First-principles data

Calculations on IrW3O8 (Immm) with PBEsol yield an energy of formation of -1.67 eV per atom.
Calculations on monoclinic Sr$_{4}$As$_{2}$ClBr (P2/m, monoclinic) ((100) biaxial strain, ε = -1%) with r²SCAN (remark: without LO-TO splitting) yield a top optical phonon of 181 cm⁻¹.
With PET-OMAD-S+D3(BJ) (machine-learned potential), we obtain for ferroelectric orthorhombic hafnium oxide a mean lattice thermal conductivity at 300 K of 11.89 W/(m K) and a mean lattice thermal conductivity at 300 K with a single isotope of each element of 11.94 W/(m K). Experiment gives HfO2 (monoclinic, P21/c) a thermal conductivity of 1.67 W/(m K) (311 K).
Calculations on tetragonal In$_{2}$LiNaTe$_{4}$ (I-4, tetragonal) with HSE06 yield a calculated band gap of 2.17 eV.
Calculations on NiAl (Imma) with HSE06 yield a density of states within about 0.2 eV of the Fermi level of 0.166 states/eV per atom and a mean Fermi velocity of 9.636 10⁵ m/s.
With PBEsol, we obtain for AuCu (Pmma) a density of states within about 0.2 eV of the Fermi level of 0.273 states/eV per atom, a mean Fermi velocity of 10.52 10⁵ m/s and an energy relative to the I41/amd structure of -17.98 meV/atom.
Calculations on orthorhombic AlIn$_{2}$BAs$_{4}$ (Amm2, orthorhombic) ((001) biaxial strain, ε = +1.5%) with r2SCAN+rVV10 yield a volume of 23.1 Å³ per atom.
Calculations on orthorhombic SiO$_{2}$ (silica) (Ibam, orthorhombic) ((010) biaxial strain, ε$_{∥}$ = -3.6%, ε$_{⊥}$ = 0) with r²SCAN yield a mean distance to the nearest neighbour of 1.601 Å, a shortest distance from Si to its first shell of neighbours of 1.596 Å and a longest distance from Si to its first shell of neighbours of 1.625 Å.
Calculations on monoclinic In$_{4}$BAs$_{2}$PSb$_{2}$ (Cm, monoclinic) ((001) biaxial strain, ε = -1.6%) with LDA yield a volume of 25.3 Å³ per atom.
With HSE06, we obtain for rhombohedral Al$_{5}$Ga$_{2}$P$_{7}$ (R3m, rhombohedral) a calculated smallest direct gap of 2.888 eV.
Calculations on tetragonal silver indium selenide (ε_[110] = -1.5%, uniaxial) with PBEsol (remark: without LO-TO splitting) yield a top optical phonon of 204 cm⁻¹. In experiments on unstrained AgInSe2 (I-42d), the highest zone-centre phonon is 219 cm⁻¹ (single crystal, polarised far-infrared reflectivity at room temperature).
Calculations on Li6YLuAs4 (No. 12) with Hartree-Fock yield a transverse speed of sound in a polycrystal of 3.218 km/s and an elastic Debye temperature of 396.8 K.
With HSE06, we obtain for monoclinic La$_{6}$N$_{4}$TeS (C2/m, monoclinic) a volume of 21.6 Å³ per atom.
Calculations on rhombohedral GaZr$_{2}$P (R-3m, rhombohedral) with HSE12 yield a density of states within about 0.2 eV of the Fermi level of 0.196 states/eV per atom and a mean Fermi velocity of 4.688 10⁵ m/s.
With PBEsol, we obtain for tetragonal NiCuY$_{2}$ (P4/mmm, tetragonal) an energy of formation of -0.29 eV per atom.
Calculations on CaAl2SnO6 (R3) with r²SCAN yield an energy of formation of -2.82 eV per atom.